Simulation summary

We ran DFT (r2SCAN) on AgMg2InS4 (space group Pmn21) and found that its atomic volume is 23.7 Å3/atom.
When BeIr2O4 (space group Pnma) is calculated with hybrid DFT (HSE06), the atomic volume is 9.9 Å3/atom.
We ran r2SCAN+rVV10 on Sr2N (space group P63mc) and found that its atomic volume is 29.3 Å3/atom.
We ran r2SCANh on Ag24CAs7HS31 (space group Cm, No. 8) and found that its atomic volume is 22.3 Å3/atom.
When La4Pb3 (space group I-43d, No. 220) is calculated with DFT (r2SCAN), the atomic volume is 35.0 Å3/atom. When it is measured, the volume is 33.81 Å³/atom (diffraction).
We ran r2SCAN+rVV10 on weberite Cd2O7Sb2 and found that its atomic volume is 12.3 Å3/atom.
We ran DFT (r2SCAN) on BiNb3O10 (space group P-1, No. 2) and found that its atomic volume is 12.4 Å3/atom.
We ran DFT (r2SCAN) on Ti8Ta3C11 (space group I4/mmm) and found that its atomic volume is 10.4 Å3/atom.
We ran r2SCAN+U on pyrochlore O7Ti2Y2 (space group Fd-3m, No. 227) and found that its atomic volume is 11.7 Å3/atom. Experiment gives it a volume of 11.70 Å³/atom (293 K, diffraction).
When BaBiLaO6Zn (space group Pc, No. 7) is calculated with DFT (r2SCAN), the atomic volume is 14.1 Å3/atom.
We ran HSE06+D3 on BAs (space group R3m) and found that its atomic volume is 13.2 Å3/atom. As measured, BAs (F-43m) has a volume of 13.63 Å³/atom (diffraction).
We ran DFT (r2SCAN) on Ba3Nb2O9Pd (space group P-3m1, No. 164) and found that its atomic volume is 14.2 Å3/atom.
When LiBiS2 (space group I41/amd) is calculated with r2SCAN+rVV10, the atomic volume is 21.3 Å3/atom.
When FeO6Sr2Ti (space group R-3m, No. 166) is calculated with r2SCAN+U, the atomic volume is 11.7 Å3/atom.
When Nb2OsB2 (space group P4/mnc) is calculated with DFT (r2SCAN), the atomic volume is 11.9 Å3/atom.
When Co26Cu2Fe14Ga16GeNi4Ti (space group Pm, No. 6) is calculated with DFT (r2SCAN), the atomic volume is 11.7 Å3/atom.